DFT results

Task: estimate the hybrid DFT (HSE06) result for a sheet of GeSSe.
Answer: theoretical band-gap energy 0.8 eV

Task: estimate the PET-OMAD-S (machine-learned potential) result for YAl7N8 (P4/mmm) (at 3 GPa).
Answer: atomic volume 9 Å^3/atom

Task: estimate the MACE-MPA-0 (machine-learned potential) result for Hf2Ag (I4/mmm, no. 139) (at 3 GPa).
Answer: lowest zone-center optical phonon frequency (negative if imaginary) 112.2 cm^-1

Task: estimate the PBEsol+D3(BJ) result for GaAl2As2Bi (P3m1, no. 156).
Answer: density of electronic states g(E) within roughly 0.2 eV on either side of the Fermi level 0.043 states/eV per atom

Task: estimate the PET-OMat-S (machine-learned potential) result for ordered In0.75Ga0.25P (P-43m, no. 215) (-3% biaxial strain in the (001) plane).
Answer: strain energy 13.48 meV per atom and mean biaxial stress (tension positive) -3.013 GPa

Q: What does DFT (r2SCAN) give for La5Pb3Br (P6_3/mcm, no. 193)?
A: The density of electronic states g(E) within roughly 0.4 eV on either side of the Fermi level is 0.748 states/eV per atom.

Task: estimate the DFT (PBEsol) result for delafossite CuInO2 (R-3m).
Answer: formation enthalpy -1.2 eV per atom

Q: What does DFT (PBE) give for BaFe2Al9 (P6/mmm, no. 191) (-1.5% biaxial strain in the (0001) plane)?
A: The lattice parameter a is 7.884 Å, the unit cell dimension c is 3.985 Å, the density is 3.807 g cm⁻³, the average distance from each atom to its closest neighbor is 2.524 Å, the shortest bond length from Fe to its first coordination sphere is 2.276 Å and the d_max from Fe to its first coordination shell is 2.557 Å.
Experiment gives unstrained BaFe2Al9 (P6/mmm) a density of 3.64 g/cm³ (single crystal, measured density). Experiment gives unstrained BaFe2Al9 (P6/mmm) a = 8.013, c = 3.934 Å (single crystal, 295 K, single-crystal XRD).

Q: What does DFT (LDA) give for In2GaSb3 (I-4m2, no. 119)?
A: The Voigt–Reuss–Hill shear modulus is 24.83 GPa, the Young's modulus (Voigt–Reuss–Hill average) is 63.71 GPa, the C11 is 85.36 GPa, the C12 is 23.43 GPa, the C13 is 37.52 GPa and the C33 is 72.39 GPa.

Task: estimate the DFT (PBE) result for ordered Zr0.5Ti0.5O2 (I4_1/amd, no. 141) (+1% biaxial strain in the (100) plane).
Answer: conduction-band effective mass 1.26 m₀

Q: What does PET-OMat-S (machine-learned potential) give for FePtPdNi (Pmmm, no. 47)?
A: The atomic volume is 14 Å^3/atom.

Task: estimate the DFT (PBEsol) result for K4AgAuSbAs (Cm) (-0.75% biaxial strain in the (001) plane).
Answer: lattice parameter a 7.820 Å, lattice parameter b 10.11 Å, unit cell dimension c 6.206 Å, density 4.452 g cm⁻³, average distance from each atom to its closest neighbor 2.968 Å and shortest bond length from Ag to its first coordination sphere 2.521 Å

Task: estimate the DFT (r2SCAN) result for GaBP2 (R3m, no. 160) (+1% biaxial strain in the (0001) plane).
Answer: strain energy 2.369 meV per atom and mean biaxial stress (tension positive) 2.390 GPa

Q: What does PET-OMAD-S (machine-learned potential) give for ordered Ga0.5Al0.5P0.5Sb0.5 (P3m1, no. 156)?
A: The atomic volume is 24 Å^3/atom.

Task: estimate the PET-OMat-S (machine-learned potential) result for YPtBi (F-43m) (-3% biaxial strain in the (111) plane) (remark: without LO-TO splitting).
Answer: highest Γ-point phonon frequency 167 cm^-1

Task: estimate the hybrid DFT (HSE06) result for rock-salt SnSe (Fm-3m) (+1.5% uniaxial strain along [001]).
Answer: theoretical smallest direct gap 0.243 eV
In experiments on unstrained SnSe (orthorhombic (GeS-type, Pnma)), the smallest direct gap is 1.07 eV (single crystal, 20 K, photoreflectance).